{"formula": "MgP₂Si", "sg": "#8", "lab value": "MgP2Si (chalcopyrite, I-42d): band gap 2.34 eV (UV-vis-NIR transmittance)", "xc": "HSE06 hybrid DFT", "calculated band gap [eV]": 1.0}
{"formula": "Al₃AsGaP₃", "sg": "#156", "xc": "DFT (PBEsol)", "lowest optical phonon at the zone centre (negative if imaginary) [cm⁻¹]": 63.73, "mean electronic relative permittivity": 9.201, "long-wavelength refractive index (mean over directions)": 3.033}
{"formula": "AuMg₄Tl", "sg": "#97", "xc": "r²SCAN+rVV10", "calculated band gap [eV]": 0.0}
{"formula": "Br₆CaRbSb", "sg": "#149", "xc": "r2SCAN meta-GGA", "volume [Å³/atom]": 39}
{"formula": "CdSnTe₄Zn₂", "sg": "#82", "case": "+1.5% strain applied along the [001] axis", "xc": "PET-OMat-S (machine-learned potential)", "volume [Å³/atom]": 35}
{"formula": "As₆Ga₅In", "sg": "#156", "xc": "HSE06 hybrid DFT", "calculated band gap [eV]": 0.8}
{"formula": "S₅SeY₄", "sg": "#2", "xc": "r2SCAN meta-GGA", "mean electronic relative permittivity": 5.696, "long-wavelength refractive index (mean over directions)": 2.387}
{"formula": "FeLaSi₃", "sg": "#107", "xc": "mBEEF", "formation energy [eV/atom]": -0.4}